According to HSE06+D3, Nb2S9 (C2/c) has a volume of 23.2 Å³ per atom.
According to SevenNet-0 (machine-learned potential), NbNi7 (Fm-3m) has a volume of 11.7 Å³ per atom.
At the r2SCAN meta-GGA level, Os2CoGe (F-43m) (remark: doubtful) shows a volume of 13.8 Å³ per atom.
At the r2SCAN meta-GGA level, Ir5Au (P4/mmm) shows a volume of 14.8 Å³ per atom.
At the optB86b-vdW level, PtPdAuGa (P4mm) shows a volume of 15.4 Å³ per atom.
According to DFT (PBEsol), Sn2Hg3Se2Te3 (Imm2) has a volume of 26.7 Å³ per atom.
At the DFT (PBEsol) level, AgCu3In (P-1) shows a volume of 14.5 Å³ per atom.
According to DFT (PBEsol), KMoOsO6 (P312) (remark: doubtful) has a volume of 15.5 Å³ per atom.
At the DFT-LDA level, MnFe5Al4 (P4/mmm) (remark: doubtful) shows a volume of 10.9 Å³ per atom.
At the DFT (PBEsol) level, Cr3Al2C2 (Cmmm) (remark: not the ground state) shows a volume of 10.7 Å³ per atom.
According to BLYP, CaAu2Sn7 (I4/mmm) has a volume of 29.3 Å³ per atom.
At the DFT (PBEsol) level, Cd5HgO6 (C2/m) ((001) biaxial strain, ε = +1.6%) shows a volume of 13.4 Å³ per atom.
At the HSE06 hybrid DFT level, GaAl4P2As3 (I-4m2) shows a volume of 21.8 Å³ per atom.
At the DFT (PBEsol) level, Co3Ga2In2 (R-3m) shows a volume of 14.6 Å³ per atom.
According to GFN1-xTB (tight binding), NaCl-type InAs has a volume of 19.5 Å³ per atom. As measured, InAs (F-43m) has a volume of 27.79 Å³/atom (diffraction).
According to r2SCAN meta-GGA, scheelite-type LuVO4 (uniaxial strain ε = +0.8% along [100]) has a volume of 11.4 Å³ per atom. In the lab, unstrained LuVO4 (I41/amd) shows a volume of 12.80 Å³/atom (298 K, diffraction).